Calculated properties

Task: estimate the SG4 result for PdPt₅ (C2/m) (pressurized to 7.5 GPa).
Answer: theoretical VBM–CBM gap 0.00 eV

Q: What does HISS give for UPt₂In (I4/mmm) (+2% equibiaxial strain in (001))?
A: The theoretical VBM–CBM gap is 0.00 eV.

Q: What does RS-DDH give for CaB₂Se₄ (I4/m) (at the lattice parameters of CaB₂S₄)?
A: The theoretical VBM–CBM gap is 2.56 eV.

Task: estimate the r2SCAN meta-GGA result for NiAu₂ (C2/m) (pressurized to 16 GPa).
Answer: theoretical VBM–CBM gap 0.00 eV

Q: What does r2SCAN meta-GGA give for NaScTi2O6 (R3) (on the lattice of NaScPb2O6)?
A: The theoretical VBM–CBM gap is 3.72 eV.

Q: What does DFT-LDA give for V₃Cr₅ (Im3̄m)?
A: The theoretical VBM–CBM gap is 0.00 eV.

Task: estimate the SCAN+rVV10 result for Nb3VS8 (P-6m2).
Answer: theoretical VBM–CBM gap 0.00 eV

Q: What does HSE06 hybrid DFT give for CsScS₂ (P6₃/mmc)?
A: The theoretical VBM–CBM gap is 2.66 eV.

Q: What does DFT (PBEsol) give for HfScRu (Pmmm) (-0.75% strain applied along the [010] axis)?
A: The theoretical VBM–CBM gap is 0.00 eV.

Q: What does HSE06 hybrid DFT give for TaV2Rh3Ni6 (C2/m) (+4.5% biaxial strain in the (100) plane)?
A: The theoretical VBM–CBM gap is 0.00 eV.

Q: What does DFT-LDA give for Sn₃SbO₄F₃ (R3) (at the lattice parameters of Sn₃AsO₄F₃)?
A: The theoretical VBM–CBM gap is 2.49 eV.

Task: estimate the r2SCAN meta-GGA result for HfZr₆In (Amm2) (+1.6% [001] uniaxial strain, lateral dimensions fixed).
Answer: theoretical VBM–CBM gap 0.00 eV

Q: What does DFT (PBEsol) give for CrPd₂Cu (Fmmm) (remark: doubtful: it relaxed to a cell whose proportions differ from the given one's by over 8%)?
A: The theoretical VBM–CBM gap is 0.00 eV.

Q: What does HISS give for orthorhombic SrCuO₂ (+2% strain applied along the [010] axis) (remark: doubtful)?
A: The theoretical VBM–CBM gap is 1.51 eV.
As measured, unstrained SrCuO2 (Cmcm) has a band gap of 1.42 eV (single crystal, 300 K, polarized absorption).

Task: estimate the TPSS result for SrHg₅P₄ (P3̄m1).
Answer: theoretical VBM–CBM gap 0.00 eV

Q: What does HSE06 hybrid DFT give for CuMnO₂ (P1̄) (-2% strain applied along the [100] axis)?
A: The theoretical VBM–CBM gap is 2.14 eV.

Task: estimate the HSE06 hybrid DFT result for TaNb2WTe8 (Imm2).
Answer: theoretical VBM–CBM gap 0.00 eV

Q: What does HSE06+D3(BJ) give for Pt₅SSe₈Te (P3m1) ((0001) biaxial strain, ε∥ = +2%, ε⊥ = 0)?
A: The theoretical VBM–CBM gap is 0.00 eV.

Task: estimate the DFT-LDA result for Ba₂ZnAl (Imm2).
Answer: theoretical VBM–CBM gap 0.00 eV

Q: What does r2SCAN0 give for Li₂Ta₂SeTe₃ (P3m1) (pressurized to 2 GPa)?
A: The theoretical VBM–CBM gap is 1.69 eV.

Q: What does optB88-vdW give for La₂Pd₄Al₃Si (P4̄m2) (+1.6% equibiaxial strain in (100))?
A: The theoretical VBM–CBM gap is 0.00 eV.

Task: estimate the HSE12s result for MnVSe3 (P21/m).
Answer: theoretical VBM–CBM gap 0.00 eV

Task: estimate the HISS result for Fe₂CoNi₄ (Imm2) (at the lattice parameters of Fe₂PtNi₄).
Answer: theoretical VBM–CBM gap 0.00 eV

Q: What does r2SCAN meta-GGA give for MgZn3Se4 (P-43m)?
A: The theoretical VBM–CBM gap is 2.15 eV.

Q: What does DFT-LDA give for RuWPtAl (F-43m)?
A: The theoretical VBM–CBM gap is 0.00 eV.

Q: What does HISS+SOC give for Ta4Cr2C3 (P3m1)?
A: The theoretical VBM–CBM gap is 0.00 eV.

Task: estimate the SOGGA result for AgCo₄Ni₃ (C2/m).
Answer: theoretical VBM–CBM gap 0.00 eV

Q: What does PBE0-1/3 give for Na₂BaSrB₂O₆ (C2/m) (C2/m configuration, 60% heteroatomic pairs)?
A: The theoretical VBM–CBM gap is 7.08 eV.

Q: What does HSE06 hybrid DFT give for Ca₂MoRuO₆ (C2/m)?
A: The theoretical VBM–CBM gap is 0.00 eV.

Task: estimate the HISS+SOC result for C₆H₅BrN₂ (P1̄).
Answer: theoretical VBM–CBM gap 3.37 eV

Task: estimate the HSE06 hybrid DFT result for Cs₂ZnClI₃ (Immm) (at the lattice parameters of Cs₂CdClI₃).
Answer: theoretical VBM–CBM gap 2.82 eV

Q: What does HSE06 hybrid DFT give for La7YO12 (Pm) (+1.6% biaxial strain in the (001) plane)?
A: The theoretical VBM–CBM gap is 3.90 eV.